Simulation summary

At the LDA level, the Tl$_2$WCl$_6$(1 1 1) surface in Fm$\bar{3}$m (film thickness 17.4 Å) shows a work function Φ of 4.70 eV.

According to PBE, a slab model of the (110) surface of ZnSe (approximately 12 Å thick, with Te on the outermost Se sites) has a VBM depth below vacuum of 5.13 eV.

At the r²SCAN level, B31 NiSi shows an electronic DOS in a window of about ±0.2 eV centered on the Fermi energy of 0.238 states/eV per atom.

According to HSE06@PBE, the anatase HfO$_2$(1 1 0) surface (film thickness 5.6 Å) has a theoretical bandgap energy of 5.51 eV. In experiments on bulk HfO2 (phase not stated), the band gap is 6.0 eV.

According to r²SCAN+SOC, ScSbGa$_2$YN$_5$ in Imm2 (remark: doubtful: it includes the strain energy of another functional's geometry) has a ΔE$_{mix}$ vs. I$\bar{4}$m2 Sc$_2$Ga$_2$YN$_5$ and I$\bar{4}$m2 Sb$_2$Ga$_2$YN$_5$ of 7.540 meV/atom.

At the r²SCAN+D3(BJ) level, Be2IBr3 in Cm shows a highest zone-center phonon frequency of the computed cell of 576.0 cm-1 and a ΔE$_{mix}$ vs. Ibam BeBr$_2$ and Ibam BeI$_2$ of 5.903 meV/atom.

At the PBEsol level, MnFeNi2 in I-4m2 (remark: not the ground state) shows a mean atomic volume of 10.3 Å³ per atom.

At the MACE-MPA-0+D3(BJ) (machine-learned potential) level, InGa$_4$P$_3$As$_2$ in R3m shows a mean atomic volume of 22.3 Å³ per atom.

At the PBEsol level, the RuGe(1 1 0) surface in Pm$\bar{3}$m (film thickness 8.5 Å) shows an average nearest-neighbor distance of 2.542 Å, a height difference between the highest and lowest nuclei in the film of 6.554 Å and a shortest interatomic distance of 2.496 Å.

According to LDA, the TaW$_2$Mo$_2$(1 0 0) surface in C2/m (film thickness 6.5 Å) has a work function Φ of 4.11 eV.

According to PBE, Mg$_5$ZnO$_6$ in C2/m has a theoretical bandgap energy of 3.48 eV.

At the PBEsol level, the InGaAlAs$_3$(11$\bar{2}$0) surface in P3m1 (film thickness 4.1 Å) shows a theoretical bandgap energy of 1.64 eV.

According to PBE, the (100) surface of SrZrAg2Ga2 in Imm2 (4.3 Å film) has an E$_{surf}$ of 0.84 J m-2.

At the LDA (VWN) level, the H$_{\mathrm{O}}$ defect (next to 1 Ru and 1 Ti) in Ba$_2$TiRuO$_6$ in P4/mmm (dopant: H, 16.7%) shows an electronic DOS in a window of about ±0.4 eV centered on the Fermi energy of 0.299 states/eV per atom, a net magnetic moment of the simulation cell (spin only) of 0.000 μ_B and a maximum spin magnetic moment on a single atom of 0.000 μ_B.

At the PW91 level, the Cd$_2$ZnTe$_3$(11$\bar{2}$0) surface in P3m1 (film thickness 9.0 Å) (remark: doubtful: it includes the strain energy of another functional's geometry) shows an E$_{surf}$ of 0.25 J m-2.

According to HSEsol, the h-WO$_3$(11$\bar{2}$0) surface in P6/mmm (film thickness 12.3 Å) has a theoretical minimum vertical band gap of 1.832 eV. In the lab, bulk WO3 (P21/c) shows a smallest direct gap of 3.5 eV (direct optical gap, photoelectrochemical).

At the rev-vdW-DF2 level, a neutral Sn-on-Se antisite (next to 3 Sn) in SnPtSe4 in P-3m1 (24-atom cell, from the pure elements) (remark: doubtful: it includes the strain energy of another functional's geometry) shows a formation enthalpy of 0.91 eV.

According to r²SCAN, the Sc$_{\mathrm{Ta}}$ defect (next to 8 Ta) in ordered Ta$_{0.875}$Nb$_{0.125}$ in Im$\bar{3}$m (site fraction 1/28) has an electronic DOS in a window of about ±0.4 eV centered on the Fermi energy of 1.259 states/eV per atom.

According to PBEsol+D3(BJ), the neutral V$_{\mathrm{Cl}}$ defect in beta-MgCl$_2$ in P$\bar{3}$m1 (biaxially strained by +1% in the (0001) plane, supercell of 27 atoms, magnesium-rich) (remark: doubtful: it includes the strain energy of another functional's geometry) has a formation enthalpy of 1.76 eV.

At the SevenNet-0 (machine-learned potential) level, SnGeSi$_2$O$_8$ in P1 shows a speed of sound (shear waves, polycrystal) of 2.798 km s⁻¹ and an elastic-constant Debye temperature T$_D$ of 354.6 K.

According to SevenNet-0 (machine-learned potential), In$_2$GaAl$_3$P$_2$N$_4$ in P1 has a heat of formation of -0.46 eV atom⁻¹.

At the PBE level, the neutral Si$_{\mathrm{i}}$ defect in α-Si$_3$N$_4$ (28 atoms per supercell) shows a theoretical widest gap in the density of states around E$_F$ of 1.886 eV and a theoretical energy separation between the highest filled and lowest empty states of 0.812 eV. When undoped Si3N4 (P31c) is measured, the optical gap is 5.6 eV (powder, diffuse reflectance edge).

According to PBE, a slab model of the (101) surface of Al$_2$Cu (roughly 8 angstroms thick) has a theoretical bandgap energy of 0.00 eV.

According to r²SCAN+D3(BJ), a freestanding sheet of portlandite (CaH$_2$O$_2$) (2-layer stack) has a hole effective mass (harmonic mean over directions) of 1.302 mₑ.

At the PBEsol level, Ta$_2$MoCo$_9$ in R3m shows an electronic DOS in a window of about ±0.4 eV centered on the Fermi energy of 0.988 states/eV per atom.

At the PBE level, a freestanding sheet of 1T-HfS$_2$ (1L) (remark: doubtful: it includes the strain energy of another functional's geometry) shows a heat of formation of -1.60 eV atom⁻¹.

At the PBEsol level, Ni2CuAg3 in Amm2 shows a ΔE$_{mix}$ vs. I4/mmm NiCu$_2$ and I4/mmm NiAg$_2$ of 37.67 meV/atom.

At the HSE06@PBE level, a sheet of ZnPS3 in C2/m (1 layer) shows an EA of 3.34 eV.

At the PBE0@PBE level, the InI(0 1 0) surface in Cmcm (film thickness 6.2 Å) shows an EA of 2.06 eV.

According to r²SCAN, the GaAl$_2$P$_3$(0 1 0) surface in Imm2 (film thickness 5.8 Å) (remark: doubtful: it includes the strain energy of another functional's geometry) has an E$_{surf}$ of 1.13 J m-2.

According to LDA, a slab model of the (100) surface of Li$_2$VO$_2$F (slab thickness of about 9 Å, indexed in the ordered cell, V atoms nearest the surface replaced with Ni) has a total magnetic moment per atom of 0.16 Bohr magnetons per atom.

At the PBE level, the Ca$_{\mathrm{K}}$ defect in K$_2$TiF$_6$ in P$\bar{3}$m1 (site fraction 1/6) shows a net magnetic moment of the simulation cell (spin only) of 1 μ_B and a maximum spin magnetic moment on a single atom of 0.241 μ_B.